Simulation summary

Task: estimate the r²SCAN result for the (301) facet of tetragonal Co1 Ir8 (I4/mmm, no. 139).
Answer: surface energy 2.42 J/m2

Task: estimate the r2SCAN+rVV10 result for rhombohedral C3 N2 Zr5 (R-3m, no. 166).
Answer: incompressibility 247 GPa

Task: estimate the r²SCAN result for rhombohedral I6 Ti1 V1 (R3, no. 146).
Answer: max. atomic moment 2.51 μ_B, μ_0M_s 0.12 T and min(E_non-FM) − EFM 3 meV per magnetic atom

Task: estimate the r²SCAN result for rhombohedral Co1 Gd7 O16 Sc8 (R-3m, no. 166).
Answer: E_form -2.89 eV per atom

Q: What does r2SCAN+rVV10 give for rhombohedral Hg1 In1 (R-3m, no. 166)?
A: The incompressibility is 41 GPa.

Q: What does r²SCAN give for orthorhombic Cs1 Na1 O3 Ti1 (Cmcm, no. 63)?
A: The crystallographic density Dx is 4.43 g/cm^3, the formation energy with respect to competing phases is -2 meV per atom and the crystal binding energy relative to isolated atoms is 5.14 eV per atom.

Task: estimate the r²SCAN result for Pr4Te3I (I4/mmm).
Answer: cell volume per atom 33.0 A^3/atom

Q: What does r2SCAN+rVV10 give for monoclinic As3 Cd2 N1 Sn2 (C2, no. 5)?
A: The shear modulus is 27 GPa and the Young's modulus is 73 GPa.

Task: estimate the r2SCAN+rVV10 result for cubic perovskite BaTiO3.
Answer: E_form -3.49 eV per atom
Measurements on BaTiO3 (P4mm) find a formation enthalpy of -1659.8 kJ/mol (298 K).

Q: What does r2SCAN+rVV10 give for trigonal Ca1 Cd1 S1 Se1 (P3m1, no. 156)?
A: The magnetic moment is 0.00 Bohr magnetons per atom.

Q: What does PBEsol-1/2 give for orthorhombic Ca5 Ga6 O14 (Cmc21, no. 36)?
A: The difference between the minimum direct gap and the fundamental gap in PBEsol-1/2 is 0.00 eV.

Task: estimate the PBEsol result for trigonal Nb1 O6 Ti2 (P-31m, no. 162) (compare: mixture).
Answer: V0 (PBEsol) 10.54 A^3/atom, E_f (PBEsol) -2.914 eV per atom and maximum atomic moment m_max at the PBEsol level 0.11 μ_B

Task: estimate the r²SCAN result for the (02-21) surface of KY18Cu5Si6S42 (R3).
Answer: surface energy 0.73 J/m2

Task: estimate the r²SCAN result for tetragonal K1 Mo1 N2 (I-42d, no. 122).
Answer: crystallographic density Dx 3.78 g/cm^3, formation energy with respect to competing phases 45 meV per atom, crystal binding energy relative to isolated atoms 4.55 eV per atom and D(EF) 0.42 per eV per atom

Q: What does r²SCAN give for the (31-1) facet of monoclinic Ba2 S8 Zr3 (C2/m, no. 12)?
A: The surface energy is 0.37 J/m2.

Q: What does r²SCAN give for ZrSn2O6 (Pbcn)?
A: The cell volume per atom is 12.1 A^3/atom.

Task: estimate the r²SCAN result for Rh5Pb3 (Pbam).
Answer: shear modulus 50 GPa and Young's modulus 136 GPa

Task: estimate the HSE06 result for orthorhombic Ba4 Mg1 O30 Ta10 (Imm2, no. 44).
Answer: magnetic moment 0.00 Bohr magnetons per atom

Task: estimate the r²SCAN result for the helium interstitial (He_i) in orthorhombic N1 Ti1 Zr2 (Immm, no. 71).
Answer: E_bind (single He interstitial) -2.38 eV, partial atomic volume of a single added He atom 5.4 Å^3 and change in total magnetization of the cell upon insertion of one He atom 0.02 μ_B

Task: estimate the r²SCAN result for the (100) facet of tetragonal Cu3 Pd4 Si1 (I4/mmm, no. 139) (remark: on (100), nearest to Pd and Si).
Answer: activation barrier Ea for dissociative adsorption of CO2(g) calculated with the r2SCAN functional 0.676 eV and r2SCAN energy of CO2 fragments coadsorbed on neighboring sites -0.45 eV

Task: estimate the r2SCAN+rVV10 result for the (100) facet of tetragonal Al1 Ga1 Sr1 Te4 (P4/nbm, no. 125).
Answer: valence band maximum below the vacuum level 5.77 eV

Q: What does PBEsol ΔSCF, scaled to measurement give for orthorhombic La2 O5 Sr2 (Cmce, no. 64)?
A: The predicted lowest Ce³⁺ 4f → 5d excitation energy is 2.58 eV.

Q: What does r²SCAN give for the (11-24) facet of hexagonal P1 Rb1 Zn1 (P63/mmc, no. 194)?
A: The valence band maximum below the vacuum level is 3.25 eV.

Task: estimate the r²SCAN result for the (110) facet of monoclinic K1 Nd1 O8 S2 (C2/m, no. 12).
Answer: adsorption energy E_ads of H2O on a surface metal or metalloid cation -1.00 eV, adsorption energy E_ads of NH3 on a surface metal or metalloid cation -1.06 eV and H2O adsorption energy minus NH3 adsorption energy on a metal/metalloid cation 0.06 eV

Q: What does r²SCAN give for the (511) surface of Cu13Ge2 (C2/m)?
A: The vacuum work function is 4.82 eV.

Task: estimate the the study of doping limits (r2SCAN+rVV10, against HSE06's band edges) result for orthorhombic ordered Hg0.25Zn0.75S (Pmn21, no. 31).
Answer: n-type pinning energy below the CBM 0.33 eV and p-type dopability limit above the valence band edge -0.24 eV

Q: What does r²SCAN give for the (10-12) facet of trigonal Ge1 O6 Sr1 Te1 (P312, no. 149) (remark: may be polar)?
A: The surface energy is 1.07 J/m2.

Task: estimate the r²SCAN result for hexagonal La1 Pb2 Rh3 (P6/mmm, no. 191).
Answer: shear modulus 60 GPa and Young's modulus 154 GPa

Q: What does r2SCAN+rVV10 give for the (102) facet of tetragonal Er5 Tl3 (I4/mcm, no. 140)?
A: The surface energy is 1.28 J/m2.

Task: estimate the r²SCAN result for the (20-1) facet of monoclinic Rh2 Sc3 Y2 (C2/m, no. 12).
Answer: surface energy 1.12 J/m2

Q: What does r²SCAN give for the (-111) surface of Ba8W7MoN24 (P1)?
A: The surface energy is 0.61 J/m2.

Q: What does r2SCANh give for Ti16Sn8O47Se (Cm)?
A: The E_form is -2.74 eV per atom.